DFT results

r2SCAN meta-GGA predicts that Lu3Mg3Ga2B in P-62m, #189 (spin-unpolarized) has a shear elastic modulus of 62 GPa and an E of 145 GPa.
a learned potential, on a structure that the potential relaxed and DFT didn't predicts that Sc3AlO6 in R3 has a volume of the MLFF-optimized structure without DFT optimization of 10.71 Å3/atom, a MLIP formation energy (MLIP-relaxed structure, no DFT relaxation) of -3.780 eV per atom and a MLP-predicted formation energy with respect to competing phases for a structure relaxed by the MLP only, without DFT of 71 meV per atom.
LAK predicts that Na3AlP2 in Ibam, #72 has a crystal density of 1.98 g/cm³ and an energy above the convex hull of competing phases of -70 meV per atom. In experiments on it, the density is 1.94 g/cm³ (orthorhombic, calculated from X-ray cell).
r2SCAN meta-GGA gives KNaAu3In in R3m, #160 a theoretical energy gap of 0.00 eV.
r2SCAN+U gives CoMnO3 in R3c, #161 an E_f of -1.60 eV per atom.
r2SCAN+rVV10 gives CsBe4As3 in P4/mmm a crystal density of 4.41 g/cm³, an energy above the convex hull of competing phases of -38 meV per atom and a cohesive energy per atom of 3.55 eV per atom.
GGA-PBE gives Heusler Zr2TiAl an E_f of -0.17 eV per atom.
an optimally tuned hybrid (PBE-based) gives NaCaAs in F-43m, #216 a tuned fraction of short-range exact exchange of 38.7 % and a spread Ω of the Wannier function used in the optimal tuning of 3.02 Å².
r2SCAN meta-GGA gives Hg2As2PBr in C2/c, #15 an ε_∞ (r2SCAN) of 11.07.
r2SCAN meta-GGA gives LiCoNiSi in F-43m a crystal density of 6.20 g/cm³, an energy above the convex hull of competing phases of -26 meV per atom, a cohesive energy per atom of 4.32 eV per atom and a total DOS at the Fermi energy of 0.27 per eV per atom.
r2SCAN meta-GGA predicts that MnCo2N in C2, #5 (remark: the magnetic order is undecided) has a largest atomic magnetic moment of 2.77 μB, a spontaneous magnetization of 1.63 T, an abs((N_↑ − N_↓)/(N_↑ + N_↓)) at E_F of 43 % and an energy of the lowest non-ferromagnetic order relative to the ferromagnetic state of 1 meV per magnetic atom.
HSE06 hybrid DFT predicts that Ba2SrI6 in P-6, #174 has a theoretical energy gap of 4.01 eV.
HSE06 hybrid DFT predicts that Y2Cu2TeSe3 in Cm, #8 has a magnetization M of 0.00 μB per atom.
r2SCAN meta-GGA gives yttrium borate in Cm, #8 (spin-unpolarized) a crystal density of 4.56 g/cm³ and a cohesive energy per atom of 7.06 eV per atom.
r2SCAN+rVV10 predicts that BaLa2ZnS5 in I4/mcm, #140 has a volume of 24.0 Å3/atom. Measurements on it find a volume of 24.20 Å³/atom (diffraction).
r2SCAN+U gives KVTcO5 in C2/c, #15 a volume of 13.7 Å3/atom.
r2SCAN meta-GGA gives MgMnGa in P21/m, #11 a magnetization M of 0.00 μB per atom.
GW (G₀W₀@HSE06) gives Lu2CCl2 in R-3m (start: HSE06) a theoretical energy gap of 2.17 eV.
r2SCAN+rVV10 predicts that CsRhSnO4 in Pmmn, #59 has a magnetization M of 0.00 μB per atom.
DD-r2SCANH with spin-orbit coupling gives RbScF4 in P4/mbm a theoretical energy gap of 12.21 eV.
GW (G₀W₀@r2SCAN) gives rubidium beryllium phosphate in Pna21, #33 a theoretical energy gap of 8.72 eV.
r2SCAN meta-GGA gives Sr2CuPdO4 in P21/m, #11 a crystal density of 5.77 g/cm³, an energy above the convex hull of competing phases of 54 meV per atom and a cohesive energy per atom of 4.73 eV per atom.
r2SCAN+rVV10 gives Cs2TcBr5 in P4/mmm, #123 a magnetization M of 0.00 μB per atom.
r2SCAN+U+rVV10 predicts that LiMnTiI6 in R3, #146 has a theoretical direct band gap of 1.39 eV.
HSE06 hybrid DFT gives Rb3La(O2)3 in P-62m, #189 a magnetization M of 0.00 μB per atom.
r2SCAN+U, with Eu²⁺ and U = 5 eV predicts that EuSiB2O6 in P1, #1 has a bottom of the unoccupied 4f states (r2SCAN+U) of 12.8 eV and an energy position of the topmost occupied 4f state from r²SCAN+U of 2.2 eV.
r2SCAN+U predicts that LiCrV2O4 in C2/c, #15 (remark: the magnetic order is undecided) has a largest atomic magnetic moment of 2.41 μB, a spontaneous magnetization of 0.00 T and an energy of the lowest non-ferromagnetic order relative to the ferromagnetic state of -229 meV per magnetic atom.
GGA-PBE gives K3TaTe4 in R3c, #161 a crystal density of 4.11 g/cm³, an energy above the convex hull of competing phases of -51 meV per atom and a cohesive energy per atom of 3.34 eV per atom.
r2SCAN+U fit to orders predicts that rubidium tetrafluoroferrate(III) in P4/mbm, #127 has a magnon band width W_mag (fit to spin configurations) of 37 meV, a Weiss constant from a fit to ordered spin states of -371 K, a magnon velocity v_m by energy-mapping analysis of 14.8 km/s and a molecular-field Néel point (fit to ordered spin states) of 357 K.
HSE06 hybrid DFT gives Ag2HgSiTe4 in I-42m, #121 a theoretical direct band gap of 0.68 eV.
r2SCAN+rVV10 predicts that Ta9C8O2 in R-3m, #166 has an E_f of -1.02 eV per atom.
r2SCAN meta-GGA predicts that LiBaAs3P4 in P-1, #2 has a crystal density of 3.40 g/cm³, an energy above the convex hull of competing phases of 40 meV per atom and a cohesive energy per atom of 3.36 eV per atom.